1. LaRh₂O₆ (lanthanum rhodium oxide) (P3̄1m), under biaxial strain of -2.4% in the (101̄0) plane: r2SCAN net magnetization 0.33 μB per atom
2. intermetallic ScLiAlSn (Pmmm): PBEsol N(E) within ~0.2 eV of EF 0.308 states/eV per atom, average vF 6.457 10⁵ m/s, GH 53.14 GPa, Hill Young's modulus EH 125.8 GPa, Voigt-Reuss-Hill Poisson ratio ν_VRH 0.184, longitudinal acoustic velocity (polycrystalline average) 5.578 km/s
3. Zr₂TiPtS₈ (zirconium titanium platinum sulfide) (P2/m): r2SCANh theoretical direct gap Eg,dir 1.497 eV
4. Li5PS (P4/mmm): PBEsol (remark: without LO-TO splitting) highest optical phonon frequency at Γ 487 cm-1
5. Ag8In3Sn (R3m): r2SCAN (remark: doubtful: the k-mesh, or the interpolation on it, may be too coarse) lattice parameter along the a axis 5.556 Å, c lattice constant 27.10 Å
6. Hf₂ZrSn₂Se₁₀ (hafnium zirconium tin selenide) (P3̄m1): PET-MAD-S 1.6+D3(BJ) (machine-learned potential) bulk modulus 35 GPa
7. intermetallic Nb₂Os (P3̄m1), at the lattice parameters of V₂Os: OFR2 N(E) within ~0.2 eV of EF 0.506 states/eV per atom, average vF 7.705 10⁵ m/s
8. BaLi₂SiO₄ (I4̄2m), under biaxial strain of +2% in the (100) plane: PBEsol+D3(BJ) mean atomic volume 12.2 Å3/atom; vs measured: unstrained BaLi2SiO4 (P63cm): volume = 12.55 Å³/atom (298 K, diffraction)
9. Cs₂RbIrO₆ (cesium rubidium iridium oxide) (Fm3̄m): r2SCAN (remark: doubtful) hole conductivity effective mass (directional harmonic mean) 6.162 m₀
10. InHg₂LiSe₂S₂ (P4̄): HSE03 theoretical direct gap Eg,dir 1.343 eV
11. VZrSi₂O₇ (C2), ferromagnetic (110) sheets with alternating magnetization: PBEsol maximum local spin moment 2.488 Bohr magnetons, energy difference E − EFM (reference initialized as FM) -4.38 meV per V atom
12. Mg₃MnO₄ (magnesium manganese oxide) (Pmmm): PBEsol Debye temperature from elastic constants 763.2 K
13. BeSnPSb (Cc), on the lattice of BeSnPAs: r2SCAN (remark: doubtful: the gap is so narrow that the bands may be crossed or inverted) theoretical bandgap 0.02 eV
14. intermetallic Ti₂Co₃Rh₃ (R3̄m): rMS-RPBEl (remark: doubtful: it includes the strain energy of another functional's geometry) E_f -0.42 eV/atom
15. alpha-WB (I41/amd): PBEsol N(E) within ~0.2 eV of EF 0.295 states/eV per atom, GH 218.2 GPa, Hill Young's modulus EH 545.0 GPa, stiffness matrix element C11 591.9 GPa, stiffness matrix element C12 244.6 GPa, stiffness matrix element C13 242.1 GPa; vs measured: WB (β, orthorhombic Bf CrB-type, Cmcm): Young's modulus = 608 GPa
16. Hg₂Cd₃Se₂Te₃ (Cm), under biaxial strain of -0.8% in the (001) plane: PBEsol (remark: doubtful: it relaxed to a cell whose proportions differ from the given one's by over 8%) E(ε) − E(0) 1.092 meV atom⁻¹, mean biaxial stress (tension positive) -0.619 GPa
17. Hf2CSb (P63/mmc): SevenNet-0 (machine-learned potential) E_f -0.84 eV/atom
18. Al₄Ga₂AsP₅ (P3m1): PBEsol isotropic aggregate VS 3.831 km/s, Debye temperature from elastic constants 461.7 K
19. ZnPdLa₂As₂O₂ (P4̄m2): MACE-MPA-0 (machine-learned potential) GH 32.59 GPa, Hill Young's modulus EH 86.66 GPa, stiffness matrix element C11 150.2 GPa, stiffness matrix element C12 69.90 GPa, stiffness matrix element C13 64.76 GPa, stiffness matrix element C33 91.68 GPa
20. RbScGaF7 (Amm2): HSE06 theoretical direct gap Eg,dir 7.178 eV
21. AuLiH₂S₂ (Pm), 9 GPa: MACE-MPA-0+D3(BJ) (machine-learned potential) mean atomic volume 12.5 Å3/atom
22. CrCoS₂Br₂, two-dimensional crystal, uniaxial strain of +2% parallel to the shortest primitive vector: r2SCAN maximum local spin moment 3.002 Bohr magnetons
23. ZnMgSeTe (Cc): r2SCAN0 theoretical direct gap Eg,dir 3.752 eV
24. Au₂Cs₄PSb (Amm2): HSE06 theoretical direct gap Eg,dir 1.693 eV, GH 4.25 GPa, Hill Young's modulus EH 11.67 GPa, Voigt-Reuss-Hill Poisson ratio ν_VRH 0.372, longitudinal acoustic velocity (polycrystalline average) 1.921 km/s, isotropic aggregate VS 0.867 km/s
25. ScAg₅As (scandium silver arsenide) (P4/mmm), under biaxial strain of +2% in the (001) plane: r2SCAN mean atomic volume 19.5 Å3/atom
26. FeLuNO (P4/mmm): HSE06 lowest zone-center optical phonon frequency (negative if imaginary) 83.93 cm-1
27. ZrO₂ (zirconium oxide) (R3̄m): rev-vdW-DF2 mean atomic volume 12.8 Å3/atom; vs measured: ZrO2 (P21/c): volume = 11.74 Å³/atom (diffraction)
28. RaVF₆ (radium vanadium fluoride) (R3̄m): PBEsol mean atomic volume 14.6 Å3/atom
29. CdSn₄Se₅ (cadmium tin selenide) (I4/m), under biaxial strain of +0.75% in the (001) plane: HSE06 theoretical direct gap Eg,dir 0.389 eV
30. Ir₃Si (iridium silicide) (I4/mcm), -3% biaxial strain in (110), no Poisson relaxation: PBEsol N(E) within ~0.2 eV of EF 0.509 states/eV per atom, E(ε) − E(0) 66.24 meV atom⁻¹, mean biaxial stress (tension positive) -27.57 GPa
31. intermetallic Pt₂NiAg₃ (C2/m): EAM (force field) (remark: without LO-TO splitting) highest optical phonon frequency at Γ 209 cm-1
32. intermetallic Pt₅Ni (Cmmm): BEEF-vdW net magnetization 0.30 μB per atom